Simulation summary

Li₂SnSSe₂ (space group Imm2, no. 44) was studied in MS0, where its hole mass (harmonic mean over directions) equals 0.991 m_e.
Within HSE12s+SOC, YNi₃Cu₂ (space group P6/mmm, no. 191) (+1.5% biaxial strain in the (0001) plane) is found to have a calculated band gap of 0.0 eV.
CaLaRu₂Sn₂ (space group P4mm, no. 99) was studied in r2SCAN+SOC, where its formation energy equals -0.5 eV per atom.
indium tantalate (InTaO₄) (space group C2/m, no. 12) was studied in DFT-PBEsol, where its volume equals 14 Å³ per atom. Experimentally, InTaO4 (P2/c) has a volume of 11.98 Å³/atom (diffraction).
Within hybrid DFT (HSE06), BaCaAg₄Si₄ (space group Cmmm, no. 65) is found to have a volume of 21 Å³ per atom.
Within DFT-PBEsol, Rb₂K₃LiO₂Te (space group Pmm2, no. 25) is found to have a shear modulus (Hill average) of 8.10 GPa, a Young's modulus (Hill average) of 21.59 GPa, a Poisson's ratio (Hill average) of 0.333, a longitudinal speed of sound in a polycrystal of 3.384 km/s and a transverse speed of sound in a polycrystal of 1.693 km/s.
Within BLYP, ZrTiRh (space group P4/nmm) is found to have a density of states within about 0.2 eV of the Fermi level of 0.795 states/eV per atom.
Within DFT (r2SCAN), MgZn₂Se₃ (space group Pmn2₁, no. 31) is found to have a volume of 24 Å³ per atom.